Simulation summary

Crystal  Space group  Case  observed  Method  Remark  Result
trigonal PtTe₂  P-3m1  -  formation enthalpy = -14 kcal/mol (298 K)  vdW-DF  doubtful: it relaxed to a cell whose proportions differ from the given one's by over 8%  formation enthalpy -0.26 eV atom⁻¹
orthorhombic B₄N₃As  Imm2  cell parameters taken from B₄N₃P  -  GFN1-xTB (tight binding)  -  calculated band gap 0.00 eV
monoclinic Sn₂SSe₃  C2/m  -1% isotropic strain within the (100) plane  -  PBE+D3(BJ)  -  atomic volume 24.6 Å^3/atom
rhombohedral Co₃NiSi₈  R-3m  -  -  DFT-PBEsol  -  electronic DOS in a window of about ±0.4 eV centered on the Fermi energy 0.264 states/eV per atom
TaIrO4  Pmmm  -  -  PET-OMat-S (machine-learned potential)  -  atomic volume 11.5 Å^3/atom
monoclinic HfSnS₂Se₂  P2/m  -  -  PBE+D3(BJ)  -  bulk modulus K 35 GPa
3R-TaS₂  R3m  -  TaS2 (Fmm2): volume = 35.06 Å³/atom (diffraction)  PBE+D3(BJ)  -  atomic volume 18.7 Å^3/atom
rhombohedral Co₃PtSi₄  R3  -  -  GFN1-xTB (tight binding)  -  elastic tensor component C44 57.01 GPa; Poisson's ratio (Hill) 0.346; longitudinal sound velocity vl (polycrystalline) 5.152 km s⁻¹; transverse sound velocity vt of the polycrystalline aggregate 2.498 km s⁻¹; Debye temperature derived from elastic moduli 359.4 K